DFT results

Formula & Symmetry & Case & Functional & Remark & Result & lab value \\
\hline
Hf2Au & I4/mmm & - & HSE06+D3 & - & lattice constant a 3.187 Å; lattice constant c 11.591 Å & a = 3.231, c = 11.606 Å (diffraction) \\
Bi2 Ga4 O9 & #55 & - & AM05 & - & isotropic shear modulus 51.3 GPa; isotropic Young's modulus 129 GPa; isotropic Poisson's ratio 0.260; elastic constant C11 124 GPa; elastic constant C12 64.7 GPa; elastic constant C13 51.1 GPa & - \\
F6 Gd1 K3 & #14 & - & HSE06 & - & theoretical band gap 8.22 eV & - \\
CaC2-type lutetium dicarbide & - & - & BLYP & - & volume 13.5 Å³/atom & - \\
lithium calcium aluminum fluoride (LiCAF) & - & - & SCAN & - & volume 11.4 Å³/atom & volume = 11.63 Å³/atom (diffraction) \\
Ga4SnS7 & Pc & - & r2SCANh & - & theoretical least direct gap 3.52 eV & band gap = 3.1 eV (monoclinic) \\
α-KLuW & - & - & RPBE & the highest polar mode's & TO phonon at Γ 884 cm⁻¹ & - \\
cadmium tetraphosphide & #14 & geometry optimized with r2SCAN & G₀W₀@PBE & - & theoretical band gap 0.93 eV & optical gap = 1.0 eV (monoclinic, polycrystal, 300 K, optical absorption edge) \\
KI & Fm-3m & - & AM05 & - & TO phonon at Γ 85.1 cm⁻¹ & zone-centre TO phonon = 102 cm⁻¹ (NaCl type) \\
schreibersite (triiron phosphide) & - & - & vdW-DF-cx & - & magnetic moment 1.35 μB/atom & saturation moment per atom = 1.38 μB \\
CABB & #225 & - & HSEsol & - & elastic constant C33 44.5 GPa; elastic constant C44 7.4 GPa; elastic constant C66 7.4 GPa & C44 = 8.56 GPa (single crystal, inelastic X-ray scattering) \\
antifluorite sodium telluride & - & cell and ions relaxed in r2SCAN+rVV10 & LC-ωPBE & - & theoretical least direct gap 7.33 eV & - \\
gray arsenic & - & - & r2SCAN0 & it relaxed far from the starting structure & volume 28.5 Å³/atom & volume = 21.33 Å³/atom (78 K, diffraction) \\
inverse spinel iron orthotitanate & #74 & - & optB86b-vdW & - & magnetic moment 0.03 μB/atom & Fe2TiO4 (ulvöspinel, Fd-3m): saturation moment per atom = 0.029 μB (in a saturating field, approximate; weak net moment of a nominal antiferromagnet) \\
Gd1 Rh2 Si2 & #139 & - & PBE+D3 & in its own antiferromagnetic order & magnetic moment 0.00 μB/atom & - \\
VMoO5 & P4/n & - & PBEsol & - & spin moment of V 0.42 μB & ordered moment = 0.41 μB (for V, 2 K, neutron powder diffraction) \\
orthoferrite SmFeO3 & Pnma & - & HSEsol & in its own antiferromagnetic order; 4f moments left out & magnetic moment 0.00 μB/atom & saturation moment per atom = 0.0082 μB (orthoferrite, in a saturating field, weak ferromagnetic moment of canted antiferromagnet) \\
hexagonal tetraphosphorus decaoxide & - & - & rVV10 & - & volume 14.0 Å³/atom & volume = 14.48 Å³/atom (diffraction) \\
scheelite-type strontium molybdate & #88 & - & HSE06 & without LO-TO splitting & highest zone-center phonon 933 cm-1 & highest zone-centre phonon = 887 cm⁻¹ (powder, Raman) \\
schafarzikite (FeSb₂O₄) & - & - & PBE & - & formation energy -1.16 eV/atom & - \\
Cr5 Ge3 & #140 & - & HSE06+D3 & - & lattice constant a 9.841 Å; lattice constant c 4.895 Å & a = 9.41, c = 4.783 Å (D8_m (W5Si3 type)) \\
potassium lead chloride & #14 & - & r2SCAN+D4 & it relaxed far from the starting structure & lattice constant a 8.833 Å; lattice constant b 7.927 Å; lattice constant c 12.490 Å; cell angle β 89.99 degrees & - \\
In1 Na1 Te2 & #140 & - & PBE & - & lattice constant a 8.418 Å; lattice constant c 7.273 Å & a = 8.33, c = 7.27 Å \\
ZrIr & Pm-3m & - & B3LYP & - & magnetic moment 0.10 μB/atom & - \\
YbAs & Fm-3m & - & optB88-vdW & - & volume 24.2 Å³/atom & volume = 23.12 Å³/atom (diffraction) \\
rock-salt AgBr & Fm-3m & - & r2SCAN+D3 & of the electrons alone, at long wavelengths & refractive index 2.30; birefringence 0.000 & refractive index = 2.253 (at 589.3 nm) \\
rhenium heptoxide & #19 & - & optB86b-vdW & - & theoretical band gap 2.75 eV & - \\
rhodium sesquioxide & #167 & - & HSE06 & - & theoretical band gap 2.56 eV & band gap = 1.4 eV (I) \\
ThSi2-type uranium disilicide & - & - & BLYP & - & spin moment of U 1.90 μB & - \\
benitoite (BaTiSi₃O₉) & - & - & PBE+D3 & - & lattice constant a 6.663 Å; lattice constant c 9.837 Å & a = 6.61, c = 9.73 Å \\
CsCl-type HfCo & - & - & RPBE & - & volume 16.4 Å³/atom & volume = 15.84 Å³/atom (diffraction) \\
EuPd2Si2 & I4/mmm & - & rVV10 & - & lattice constant a 4.277 Å; lattice constant c 9.997 Å & a = 4.24, c = 9.863 Å (300 K, powder X-ray diffraction) \\